compound, space group, system, theory, result, experiment
FZr₂, "P3̄m1, #164", -, r2SCAN meta-GGA, calculated density 6.44 g/cm3; cohesive energy (E_coh) 5.37 eV atom⁻¹; D(E_F) 0.517 per eV per atom, -
(2 1 0)-oriented Cd₈SeTe₇ surface, "F4̄3m, #216", -, r2SCAN+rVV10, specific surface energy 0.57 J m-2, -
HfZrO4, P-1, -, r2SCAN meta-GGA, self-trapped electron level depth 0.78 eV; energy gain on self-trapping of an excess electron 0.17 eV, -
TiMo2, I4/mmm, (110) surface, r2SCAN meta-GGA, r2SCAN-calculated oxygen adsorption energy ΔE_O -2.37 eV; r2SCAN-calculated carbon adsorption energy ΔE_C 0.22 eV; difference in adsorption energies (C minus O) at the r²SCAN level 2.59 eV, -
Ga₄NiTb, "Cmcm, #63", -, r2SCAN meta-GGA, calculated density 8.18 g/cm3; energy relative to competing phases 4 meV/atom; D(E_F) 0.30 per eV per atom, -
(0 0 1)-oriented BeCu₃ surface, "P4/mmm, #123", slab: large, RPBE, DFT-RPBE adsorption energy E_ads of F -0.292 eV, -
Nb₃NiSi₃, "C2/m, #12", -, DFT (PBEsol), formation energy per atom -0.72 eV atom⁻¹, -
Pb₈Te, "I4/mmm, #139", -, r2SCAN meta-GGA, V/N 31.2 Å³ per atom, -
Al₇MnO₃₂Ru₈, "P1̄, #2", -, HSE06 hybrid DFT, V/N 9.7 Å³ per atom, -
GeS₄Sn, "I4̄, #82", -, r2SCAN meta-GGA, calculated density 3.33 g/cm3; energy relative to competing phases 40 meV/atom; cohesive energy (E_coh) 3.57 eV atom⁻¹, -
SiTe₂Zr₄, "Pnma, #62", Hᵢ center, r2SCAN meta-GGA, single-atom hydrogen binding energy in the host 0.47 eV; relaxation volume of one H interstitial 1.6 Å3; ΔM_tot of the cell on adding one H atom 0.00 μB, -
Be8SnSi8Sb15, C2, -, DFT (PBEsol), calculated density 4.83 g/cm3; energy relative to competing phases 112 meV/atom; D(E_F) 0.14 per eV per atom, -
(2 1 0)-oriented Si₄V₅ surface, "P4₁2₁2, #92", -, DFT (PBEsol), specific surface energy 2.20 J m-2, -
InIrY₄, "F4̄3m, #216", -, DFT (PBEsol), magnetic moment per atom 0.00 μB per atom, -
LuZnGaO4, R3m, -, r2SCAN meta-GGA, bulk modulus K 175 GPa, -
Al₂Pt₃Sr, "P6/mmm, #191", -, DFT (PBEsol), V/N 18.0 Å³ per atom, "volume 18.02 Å³/atom (293 K, diffraction)"